First-principles data

Formula & Symmetry & Case & Functional & Result & experiment \\
\hline
ZrSiO4 & I41/amd & - & PBE0 & calculated electronic band gap 7.27 eV & band gap 6.5 eV (body-centred tetragonal, approximate) \\
ScGaN2 & Pna21 & - & HSE06 & calculated electronic band gap 4.56 eV & - \\
A15 AlNb₃ & Pm3̄n & - & r²SCAN & bulk elastic modulus 168 GPa & bulk modulus 177 GPa (powder) \\
Al4C2SeS & I-4 & Mg on Al's site & the study of a defect (r2SCAN, against HSE06's band edges) & defect formation energy E_f (EF at midgap, most favorable chemical potentials) 2.61 eV; defect formation energy E_f (most stable site, EF at mid-gap, growth conditions favoring the defect) 2.61 eV & - \\